{"compound": "rhombohedral Sn4SSeTe2", "space_group": "R-3m, #166", "system": "at 6 GPa", "method": "PET-OMat-S (machine-learned potential)", "remark": "without LO-TO splitting", "ω_max(Γ) [cm-1]": 201}
{"compound": "tetragonal Cd3Co2Ni", "space_group": "P4/mmm, #123", "method": "DFT-PBEsol", "remark": "without LO-TO splitting", "ω_max(Γ) [cm-1]": 222}
{"compound": "LaCuAl6", "space_group": "P4/mmm", "method": "DFT-PBEsol", "remark": "without LO-TO splitting", "ω_max(Γ) [cm-1]": 434}
{"compound": "pyrochlore Ti2Lu2O7", "space_group": "Fd-3m, #227", "method": "DFT-r2SCAN", "remark": "without LO-TO splitting", "ω_max(Γ) [cm-1]": 802}
{"compound": "hexagonal PdYP", "space_group": "P63/mmc, #194", "system": "on the lattice of LaPdP", "method": "DFT-HSE06", "remark": "without LO-TO splitting", "ω_max(Γ) [cm-1]": 240}
{"compound": "rhombohedral GaCoBa2", "space_group": "R3m, #160", "system": "on the lattice of Ba2PtGa", "method": "DFT-PBEsol", "remark": "without LO-TO splitting", "ω_max(Γ) [cm-1]": 160}
{"compound": "CaCrMnP2", "space_group": "I-4m2", "system": "-1.5% biaxial strain in the (100) plane", "method": "DFT-PBEsol", "remark": "without LO-TO splitting", "ω_max(Γ) [cm-1]": 427}
{"compound": "monoclinic GaIn2AsP2", "space_group": "Cm, #8", "method": "PET-OMat-S (machine-learned potential)", "remark": "without LO-TO splitting", "ω_max(Γ) [cm-1]": 329}
{"compound": "rhombohedral GaScN2", "space_group": "R-3m, #166", "system": "-2% uniaxial strain along [0001]", "method": "DFT-r2SCAN", "remark": "without LO-TO splitting", "ω_max(Γ) [cm-1]": 667}
{"compound": "Y3InN", "space_group": "Pm-3m", "method": "DFT-r2SCAN", "remark": "without LO-TO splitting", "ω_max(Γ) [cm-1]": 404}
{"compound": "tetragonal Ni2ZrP2", "space_group": "I4/mmm, #139", "method": "DFT-PBEsol", "remark": "without LO-TO splitting", "ω_max(Γ) [cm-1]": 447}
{"compound": "cubic RuNb3", "space_group": "Fm-3m, #225", "method": "DFT-r2SCAN", "remark": "doubtful: differences from other cells or methods may come from unequal k-meshes, smearings or other settings; without LO-TO splitting", "ω_max(Γ) [cm-1]": 232}
{"compound": "rhombohedral Al4Pt3Co", "space_group": "R3, #146", "system": "at 6 GPa", "method": "DFT-PBEsol", "remark": "without LO-TO splitting", "ω_max(Γ) [cm-1]": 392}
{"compound": "monoclinic NbTlO4", "space_group": "P2/c, #13", "method": "DFT-r2SCAN", "remark": "without LO-TO splitting", "ω_max(Γ) [cm-1]": 775}
{"compound": "BaScAgSe3", "space_group": "Cmcm", "system": "on the lattice of BaYAgSe3", "method": "PET-OMAD-S (machine-learned potential)", "remark": "without LO-TO splitting", "ω_max(Γ) [cm-1]": 208}
{"compound": "Sn2SSe", "space_group": "I41/amd", "method": "DFT-PBEsol", "remark": "without LO-TO splitting", "ω_max(Γ) [cm-1]": 166}
{"compound": "orthorhombic MgLi2I4", "space_group": "Cmmm, #65", "method": "DFT-r2SCAN", "remark": "doubtful: two programs disagree under PBEsol; without LO-TO splitting", "ω_max(Γ) [cm-1]": 290}
{"compound": "trigonal Ga2Zn2MgBa", "space_group": "P-3m1, #164", "method": "PET-OMat-S (machine-learned potential)", "remark": "without LO-TO splitting", "ω_max(Γ) [cm-1]": 195}
{"compound": "zircon-type GdAsO4", "method": "DFT-r2SCAN", "remark": "without LO-TO splitting", "ω_max(Γ) [cm-1]": 877, "experimental value": "highest zone-centre phonon = 887 cm⁻¹ (polarised Raman)"}
{"compound": "MoNi", "space_group": "P4/mmm", "system": "on the lattice of MoIr", "method": "HISS", "remark": "doubtful: the cells may be in different spin or electronic states, so their differences needn't come from the stated change; without LO-TO splitting", "ω_max(Γ) [cm-1]": 237}
{"compound": "orthorhombic CdAg2SiS4", "space_group": "Pmn21, #31", "system": "-0.8% biaxial strain in the (010) plane", "method": "PET-OMAD-S+D3(BJ) (machine-learned potential)", "remark": "without LO-TO splitting", "ω_max(Γ) [cm-1]": 532}
{"compound": "tetragonal Mn3HfP2", "space_group": "I4mm, #107", "method": "DFT-PBEsol", "remark": "without LO-TO splitting", "ω_max(Γ) [cm-1]": 411}
{"compound": "PbHf2C MAX phase", "system": "+1.5% biaxial strain in the (0001) plane, other dimensions held", "method": "DFT-PBEsol", "remark": "without LO-TO splitting", "ω_max(Γ) [cm-1]": 578}
{"compound": "rhombohedral Zn2Cd3Se2Te3", "space_group": "R3m, #160", "method": "Stillinger-Weber (force field)", "remark": "without LO-TO splitting", "ω_max(Γ) [cm-1]": 293}
{"compound": "rhombohedral AlZnCuCa", "space_group": "R3m, #160", "method": "DFT-PBEsol", "remark": "without LO-TO splitting", "ω_max(Γ) [cm-1]": 328}
{"compound": "tetragonal Sn2AgCdSr", "space_group": "I-4m2, #119", "method": "PET-OMat-S (machine-learned potential)", "remark": "without LO-TO splitting", "ω_max(Γ) [cm-1]": 170}
{"compound": "monoclinic Al2In2N3Sb", "space_group": "Pm, #6", "system": "-1.5% biaxial strain in the (100) plane", "method": "DFT-PBEsol", "remark": "without LO-TO splitting", "ω_max(Γ) [cm-1]": 717}
{"compound": "cubic Ba3SiO5", "space_group": "P-43m, #215", "method": "rigid-ion Morse (force field)", "remark": "without LO-TO splitting", "ω_max(Γ) [cm-1]": 887}
{"compound": "C2H3AgClN", "space_group": "P21/m", "system": "at 3 GPa", "method": "HSE06+D3(BJ)", "remark": "without LO-TO splitting", "ω_max(Γ) [cm-1]": 3164}
{"compound": "Ta2AgAl", "space_group": "I4/mmm", "method": "EAM (force field)", "remark": "doubtful: it relaxed to a cell whose proportions differ from the given one's by over 8%; without LO-TO splitting", "ω_max(Γ) [cm-1]": 274}
{"compound": "cubic GaInZrY", "space_group": "F-43m, #216", "method": "MACE-MPA-0 (machine-learned potential)", "remark": "without LO-TO splitting", "ω_max(Γ) [cm-1]": 139}
{"compound": "cubic PdAg3", "space_group": "Pm-3m, #221", "method": "EAM (force field)", "remark": "without LO-TO splitting", "ω_max(Γ) [cm-1]": 186}